hexagonal InBNAs (P6̄m2), pressure: 0.5 GPa
functional: PBE+D3(BJ)+SOC
volume: 19 Å³ per atom

trigonal B₃PAsSb (P3m1)
functional: PBEsol
volume: 14 Å³ per atom

Ge5Si (Imm2), -3% uniaxial strain along [100]
functional: LDA
volume: 21 Å³ per atom

rhombohedral Ba₂PCl (R3̄m)
functional: PBEsol
volume: 34 Å³ per atom
measured: volume = 35.15 Å³/atom (diffraction)

orthorhombic Mo₃WSe₈ (Pmm2), ε_[100] = +1.5%, uniaxial
functional: GFN1-xTB (tight binding)
remark: doubtful: it relaxed to a cell whose proportions differ from the given one's by over 8%
volume: 20 Å³ per atom

η-InCu₂ (P6₃/mmc), pressure: 5 GPa
functional: PBEsol
volume: 14 Å³ per atom

monoclinic PtCo₄Si₁₀ (C2/m)
functional: PBE
volume: 13 Å³ per atom

hexagonal Ir₆ZrBaSi₄ (P6/mmm)
functional: PBE
volume: 17 Å³ per atom

tetragonal GaAlAg₂Se₄ (I4̄)
functional: PBEsol+D3(BJ)
volume: 23 Å³ per atom

tetragonal MoTiN (I4̄m2), +1.6% equibiaxial strain in (001)
functional: PET-OMat-S (machine-learned potential)
volume: 12 Å³ per atom

hcp Cu
functional: LDA
volume: 11 Å³ per atom
measured: Cu (Fm-3m): volume = 11.50 Å³/atom (diffraction)

Nb3Ni3GeSi2 (P-62m), at 12 GPa
functional: CHGNet 0.3.0 (machine-learned potential)
volume: 13 Å³ per atom

trigonal Ti₂ZrSr₃O₉ (P3̄m1), ε_[0001] = +3%, uniaxial
functional: SevenNet-0 (machine-learned potential)
volume: 13 Å³ per atom

ThCr2Si2-type Ni₂BaAs₂, +2.25% equibiaxial strain in (001)
functional: LDA
volume: 19 Å³ per atom

Sc2Cl3Br3 (R3)
functional: vdW-DF-cx
volume: 27 Å³ per atom

hexagonal LuS (P6₃/mmc)
functional: r2SCAN
volume: 20 Å³ per atom
measured: LuS (Fm-3m): volume = 19.21 Å³/atom (diffraction)

1T-NbTe₂ (P3̄m1)
functional: PBE+D3(BJ)
volume: 25 Å³ per atom
measured: NbTe2 (C2/m): volume = 26.20 Å³/atom (diffraction)

monoclinic MoWGeSi₃ (Pm), -2% equibiaxial strain in (001)
functional: PBEsol
volume: 13 Å³ per atom

AgCu5Sn2 (Pm), +0.5% biaxial strain in the (001) plane
functional: LDA
volume: 14 Å³ per atom

orthorhombic CoFe₂YH₆ (Amm2)
functional: MACE-MPA-0 (machine-learned potential)
remark: doubtful: it relaxed to a cell whose proportions differ from the given one's by over 8%
volume: 8 Å³ per atom

hexagonal GaInSe₂ (P6₃mc)
functional: r2SCAN+rVV10
volume: 27 Å³ per atom

monoclinic Al₃Ni₂Co (P2/m)
functional: PBEsol
volume: 12 Å³ per atom

Pb2Si3C3Sn2 (R3m)
functional: r2SCAN+rVV10
volume: 18 Å³ per atom

tetragonal InFeGdO₄ (I4mm)
functional: PET-OMat-S (machine-learned potential)
volume: 13 Å³ per atom